cubic perovskite SrCoO3 [Pm-3m], -2.4% biaxial strain in the (001) plane, other dimensions held by SCAN → net moment 0.5 μB per atom [expt.: unstrained SrCoO3 (cubic perovskite, Pm-3m): saturation moment per atom = 0.5 μB]
spinel ZnCr2S4 [Fd-3m] by LDA → net moment 0.8 μB per atom [expt.: saturation moment per atom = 0.8571 μB (single crystal, in a saturating field, 1.5 K, pulsed-field magnetisation)]
Ru2Sr3O7 [I4/mmm, No. 139] by PW91 → net moment 0.3 μB per atom
Mn2PtPd [Pmmm] by PBE (remark: not the ground state) → net moment 2.2 μB per atom
V2Nb8Ge7 [P-31m, No. 162] by PBE → net moment 0.0 μB per atom
Mn2Cs2Ge2O7 [P-31m, No. 162] by r2SCAN → net moment 0.0 μB per atom
Na5Mn2Ni5O12 [C2] by PBE+U → net moment 0.6 μB per atom
Fe2Sb [P4/nmm, No. 129] by rVV10 (remark: not the ground state) → net moment 0.0 μB per atom
RbCr2Mn2O8 [C2/m] by r2SCAN → net moment 0.8 μB per atom
elpasolite FeNaK2F6 by r2SCAN → net moment 0.5 μB per atom
L10 FePd, FM state by PBEsol → net moment 1.6 μB per atom [expt.: Fe0.5Pd0.5 (alloy, Fm-3m): saturation moment per atom = 1.586 μB]
CuNi6Co [P4/mmm, No. 123], uniaxially strained by +1.6% along [001] by PBE → net moment 0.6 μB per atom